Calculated properties

CdCu2O4 (space group I41/a, tetragonal)
functional: SevenNet-l3i5 (machine-learned potential)
mean atomic volume: 11.2 Å3/atom

Ni2Co7 (space group P-31m, trigonal)
functional: r2SCAN meta-GGA
mean atomic volume: 10.7 Å3/atom

CoNiCu4Al4 (space group Cm), +1% uniaxial strain along [001]
functional: r2SCAN meta-GGA
mean atomic volume: 13.0 Å3/atom

Ca2N2Br (space group C2/c, monoclinic), ε_biax = -0.5% in the (010) plane
functional: PET-MAD-S 1.6 (machine-learned potential)
mean atomic volume: 18.1 Å3/atom

Ru5MoTaW (space group Cm, monoclinic)
functional: r2SCAN meta-GGA
mean atomic volume: 14.6 Å3/atom

Ag2Co4MoTi (space group P-4m2, tetragonal)
functional: SevenNet-0 (machine-learned potential)
mean atomic volume: 13.7 Å3/atom

Y2MgCaO8 (space group Cm, monoclinic)
functional: DFT (PBEsol)
mean atomic volume: 12.6 Å3/atom

Zr2Te (space group Cmcm, orthorhombic)
functional: DFT (PBEsol)
mean atomic volume: 21.5 Å3/atom

MoFeGa (space group I4mm)
functional: DFT (PBEsol)
remark: doubtful
mean atomic volume: 12.8 Å3/atom

L12 FePt3 (space group Pm-3m), at 5 GPa
functional: MEAM (force field)
remark: not the ground state
mean atomic volume: 13.9 Å3/atom
lab value: FePt3 (Pm-3m) at ambient pressure: volume = 14.42 Å³/atom (diffraction)

Pt6Pd2Si (space group Immm, orthorhombic), [010] axis strained uniaxially by -1.5%
functional: PET-MAD-S 1.6 (machine-learned potential)
mean atomic volume: 14.9 Å3/atom

Hg3S2Se (space group P63mc, hexagonal), ε_biax = +2% in the (0001) plane
functional: Stillinger-Weber (force field)
mean atomic volume: 26.6 Å3/atom